Computed values

1. ordered Cd0.5Zn0.5S (space group P63mc): PET-OMat-S (machine-learned potential) energy of formation -0.70 eV/atom
2. B2 YRh: DFT-PBEsol volume 19.4 Å³/atom; vs measured: volume 19.77 Å³/atom (diffraction)
3. Hf3NbB8 (space group P6/mmm): DFT-PBE energy of formation -0.95 eV/atom
4. CaGaSiH (space group P3m1): GW (G0W0 from PBE) calculated band gap 0.65 eV
5. zincblende SiC, +1% biaxial strain in the (110) plane: SevenNet-l3i5 (machine-learned potential) energy relative to the unstrained cell 2.895 meV/atom, mean in-plane stress, positive in tension 4.370 GPa
6. InYNAs (space group P3m1): DFT-PBEsol hole mass (harmonic mean over directions) 0.194 m_e
7. cubic GaAs, -1.5% biaxial strain in the (111) plane: WC mean electron mass 0.03 m_e; vs measured: unstrained GaAs (zinc blende, F-43m): electron mass 0.067 m_e (literature value)
8. Mg8SiGe3 (space group Pm-3m): PET-OMAD-S (machine-learned potential) transverse speed of sound in a polycrystal 3.607 km/s, elastic Debye temperature 427.5 K
9. Li2CuGe (space group F-43m): DFT-PBEsol elastic constant C44 74.28 GPa, Poisson's ratio (Hill average) 0.218, longitudinal speed of sound in a polycrystal 5.169 km/s, transverse speed of sound in a polycrystal 3.106 km/s, elastic Debye temperature 438.0 K
10. AlB2-type YB2 (space group P6/mmm): DFT-PBEsol phonon-limited resistivity at 300 K 13.0 μΩ cm; vs measured: resistivity 39 μΩ cm (298 K)
11. wurtzite BP, +1% uniaxial strain along [0001]: DFT-PBEsol elastic constant C33 442.1 GPa, elastic constant C44 132.5 GPa, energy relative to the unstrained cell 1.607 meV/atom, uniaxial stress, positive in tension 4.481 GPa, Poisson's ratio (Hill average) 0.128, longitudinal speed of sound in a polycrystal 11.29 km/s; vs measured: unstrained BP (F-43m): Poisson's ratio 0.19
12. MgCN2 (space group R-3m), -1.2% biaxial strain in the (0001) plane: DFT-PBEsol mean electron mass 0.94 m_e
13. PbGe (space group F-43m): PET-OMAD-S (machine-learned potential) bulk modulus 39 GPa
14. TiVCN (space group P3m1): DFT-PBEsol bulk modulus 302 GPa
15. CrB-type VB (space group Cmcm): DFT-PBEsol density 5.792 g/cm³, mean distance to the nearest neighbour 1.998 Å, lattice constant a 3.014 Å, lattice constant b 7.971 Å, lattice constant c 2.948 Å, mean distance from the V site to its 7 nearest neighbours 2.239 Å; vs measured: density 5.6 g/cm³, a = 3.1, b = 8.17, c = 2.98 Å (diffraction, on the paper's own axes)
16. Rb (space group Im-3m), +0.8% biaxial strain in the (111) plane: DFT-PBE density of states within about 0.2 eV of the Fermi level 0.891 states/eV per atom, mean Fermi velocity 7.326 10⁵ m/s, Drude plasma energy (mean over directions) 3.785 eV, Drude plasma energy (in the basal plane) 3.787 eV, Drude plasma energy (along c) 3.781 eV, resistivity times mean free path, ρλ (mean over directions) 25.05 10⁻¹⁶ Ω m²; vs measured: unstrained Rb (Im-3m): plasma energy 3.65 eV (from optical plasma edge, core polarisation neglected)
17. pyrite-type PtSb2 (space group Pa-3): DFT-PBEsol lattice constant a 6.459 Å, density 10.81 g/cm³, mean distance to the nearest neighbour 2.676 Å; vs measured: a = 6.428 Å, density 10.91 g/cm³ (geversite, from X-ray cell)
18. K2NiF6 (space group Fm-3m): DFT-PBE calculated band gap 1.73 eV
19. SrLa (space group P4/mmm): PET-OMAD-S (machine-learned potential) (remark: doubtful: the cell and its end members may not have kept one structure) energy of mixing from Sr and La in the Fm-3m structure 226.5 meV/atom
20. TiAl (space group Pnma): DFT (LDA) density of states within about 0.2 eV of the Fermi level 0.642 states/eV per atom
21. beta-cristobalite SiO2 (space group I-42d), +3% biaxial strain in the (001) plane: HSE06@PBE calculated smallest direct gap 7.529 eV; vs measured: unstrained SiO2 (P42/mnm): optical gap 8.75 eV (single crystal, 290 K, optical absorption threshold)
22. ZrS (space group P4/nmm): DFT (LDA) (remark: doubtful) mean Fermi velocity 5.069 10⁵ m/s
23. AgIn3 (space group P-3m1): PBE+D3(BJ) density of states within about 0.2 eV of the Fermi level 0.448 states/eV per atom, mean Fermi velocity 10.24 10⁵ m/s
24. AlP (space group I-4m2): PET-OMAD-S (machine-learned potential) volume 20.5 Å³/atom